{"compound": "Pr2WC2", "space_group": "P42/mnm", "method": "r²SCAN", "bulk modulus [GPa]": 133}
{"compound": "cobalt metaborate", "space_group": "C2/c", "method": "r2SCAN+U", "magnetic moment per atom [μB per atom]": 0.00}
{"compound": "Rh-Cu-Al compound RhCuAl2", "space_group": "Fm-3m", "method": "r²SCAN", "shear modulus μ [GPa]": 61, "Young's modulus [GPa]": 165}
{"compound": "AgMgInSe3", "space_group": "Cm", "system": "(010) surface", "method": "r²SCAN", "E_ad (intact H2, r2SCAN) [eV]": -0.12}
{"compound": "HfIrSi", "space_group": "Pnma", "method": "r²SCAN", "bulk modulus [GPa]": 228}
{"compound": "Y3AsSe2", "space_group": "Immm", "method": "r²SCAN", "calculated band gap E_g [eV]": 0.00}
{"compound": "Ag16CuCd8Si7O32", "space_group": "P1", "method": "HSE06", "calculated band gap E_g [eV]": 1.03}
{"compound": "Pr2Te4O11", "space_group": "C2/c", "experiment": "volume 15.30 Å³/atom (diffraction)", "method": "HSE06", "mean atomic volume [Å³ per atom]": 15.9}
{"compound": "B2 ScIr", "space_group": "Pm-3m", "system": "(110) surface", "method": "r²SCAN", "remark": "on (110), with the saddle 0.66 eV below the gas", "r2SCAN H2O(g) dissociative chemisorption barrier [eV]": 0.00}
{"compound": "protoenstatite (magnesium metasilicate)", "system": "Co_i", "method": "the study of a defect (r2SCAN, against HSE06's band edges)", "formation energy of the defect with the Fermi level at mid-gap, under growth conditions that favour it [eV]": 3.21, "midgap interstitial formation energy E_form relative to the elemental phase [eV]": 3.21}
{"compound": "Zr", "space_group": "Fm-3m", "system": "(100) surface", "experiment": "Zr (α (hcp), P63/mmc): mean surface energy 1.9 J/m²", "method": "r²SCAN", "γ_surf [J/m2]": 1.51}
{"compound": "Be2Sn2As3P", "space_group": "C2", "method": "HSE06", "calculated direct band gap [eV]": 1.52, "calculated electronic band gap E_g with SOC included [eV]": 1.24}
{"compound": "lead yttrium oxide (Pb2Y2O7)", "space_group": "Fd-3m", "method": "r²SCAN", "shear modulus μ [GPa]": 79, "Young's modulus [GPa]": 202}
{"compound": "barium bismuth oxide (BaBi2O4)", "space_group": "C2/m", "method": "r²SCAN", "bulk modulus [GPa]": 19}
{"compound": "lithium strontium phosphide (LiSrP)", "space_group": "P6_3/mmc", "method": "r²SCAN", "magnetic moment per atom [μB per atom]": 0.00}
{"compound": "copper titanium sulfide (Cu4TiS4)", "space_group": "I-42m", "method": "r²SCAN", "energy cost of the most favourable interchange of two atoms of different species [eV]": 2.06}